[r2SCAN meta-GGA] ThCo3(100) slab (space group Cmcm): work function φ = 3.4 eV
[HSE06 hybrid DFT] Li2MnSiO4(O2) (space group P21/m): cell volume per atom = 9 Å³/atom
[r2SCAN meta-GGA] Ag2GaBO4 (space group Pmn21): cell volume per atom = 11 Å³/atom
[r2SCAN meta-GGA] YGaTiO5 (space group Pbam): cell volume per atom = 11 Å³/atom
[r2SCAN meta-GGA] Mg2NbN3 (space group P21/c): elastic shear modulus = 133 GPa, E = 315 GPa
[r2SCAN meta-GGA] MnScZrS4 (space group Imma): magnetic moment per atom = 0.0 μB per atom
[r2SCANh] ordered Be2GaGe1.5Si0.5N5 (space group C2): ΔHf = -0.8 eV/atom
[r2SCAN meta-GGA] BaGa2TiO6 (space group P-31m): computed band gap = 3.0 eV
[r2SCAN meta-GGA] Al2RuO5 (space group C2/c): ΔHf = -2.5 eV/atom
[r2SCAN meta-GGA] ZrMo2N4 (space group Pnnm), no spin: ΔHf = -1.1 eV/atom
[r2SCAN meta-GGA] BaNi2Al (space group Cmme) (remark: the magnetic order is undecided): largest local moment = 0.05 Bohr magnetons, Js = 0.00 T, absolute value of the spin polarization at EF = 0.00 %
[r2SCAN meta-GGA] LiMn2Ge (space group Fm-3m): ΔHf = -0.2 eV/atom
[r2SCAN meta-GGA] Ti2Ga2N (space group C2/m): theoretical density = 6.23 g cm⁻³, ΔE vs. competing phases = 78 meV per atom, cohesive energy Ec = 4.97 eV/atom, DOS(EF) = 0.37 per eV per atom
[r2SCAN meta-GGA] SrHgHf2O6 (space group Cmcm): cell volume per atom = 13 Å³/atom
[r2SCAN+U] BaCr2RuO6 (space group C2/m): cell volume per atom = 14 Å³/atom
[r2SCAN+U] Ga2CrO5 (space group P-1): ΔHf = -2.1 eV/atom
[r2SCAN meta-GGA] Mn4IrGa(10-1) slab (space group P21/m): work function φ = 4.0 eV
[r2SCAN meta-GGA] FeCoAl4 (space group P4/mmm): bulk modulus K = 147 GPa
[r2SCAN meta-GGA] CaAg2WS4 (space group Imma): ΔHf = -0.7 eV/atom
[r2SCAN meta-GGA] In6IrO12 (space group R-3): magnetic moment per atom = 0.0 μB per atom
[r2SCAN+rVV10] Cu2CdMn3O8 (space group P4332): cell volume per atom = 10 Å³/atom
[r2SCAN+rVV10] SmAlSF4 (space group C2/m): cell volume per atom = 14 Å³/atom
[r2SCAN meta-GGA] Ac2MgTiO6 (space group R-3): cell volume per atom = 13 Å³/atom
[r2SCAN meta-GGA] Sc2GeSe5 (space group P-1): theoretical density = 4.43 g cm⁻³, ΔE vs. competing phases = 17 meV per atom, cohesive energy Ec = 4.40 eV/atom
[r2SCAN meta-GGA] BaRh2SiS6 (space group Cc): ΔHf = -1.1 eV/atom
[r2SCAN meta-GGA] WMn4SiB2(112) slab (space group I4/mcm): γ_surf = 2.2 J m⁻²
[r2SCAN meta-GGA] W2FeSn (space group I4/mmm): largest local moment = 2.94 Bohr magnetons, Js = 0.00 T, absolute value of the spin polarization at EF = 0.00 %, energy gain of the FM state over the most stable alternative spin configuration = -5 meV per magnetic atom
[r2SCAN+DMFT at 600 K with a fixed double counting, paramagnetic] YFeOs (space group Imma), double counting: fixed, kelvin: 600: energy gap from paramagnetic DMFT = 0.0 eV
[r2SCAN+DMFT at 600 K] RbBaNiIrO6 (space group R-3m), double counting: following, kelvin: 600: magnetic-ion contribution to the states at the poorer edge of the DMFT gap (0 if there is no gap or a wide band sets it) = 0.00 %
[HSE06 hybrid DFT] FeS (iron(II) sulfide) (space group P-62m): computed lowest direct bandgap = 2.32 eV; vs experiment: FeS (hexagonal troilite, P-62c): band gap 0.04 eV
[r2SCAN meta-GGA] Co2NiGa3 (space group P-3m1): elastic shear modulus = 80 GPa, E = 209 GPa
[r2SCAN+rVV10] BiOS (space group Cmce): magnetic moment per atom = 0.0 μB per atom